With GGA-PBEsol, we obtain for trigonal Cu2Al3 (P-3m1) an a-axis length of 4.091 Å, a c-axis lattice parameter of 4.978 Å, a mass density of 4.789 g/cm^3, a nearest-neighbor distance averaged over all atoms of 2.452 Å and a shortest interatomic distance of 2.443 Å. Experimentally, Cu2Al3 (P-3m1) has a = 4.106, c = 5.094 Å (powder). With r²SCAN, we obtain for Ga substituting for Ge (site 2 of 5) in WGeSi (Cm) (1 in 15) an a-axis length of 7.997 Å, a unit-cell edge length b of 4.620 Å, a c-axis lattice parameter of 12.22 Å, an average bond length at the dopant site (10 nearest neighbors) of 2.676 Å and a volume change per atom of -0.044 %.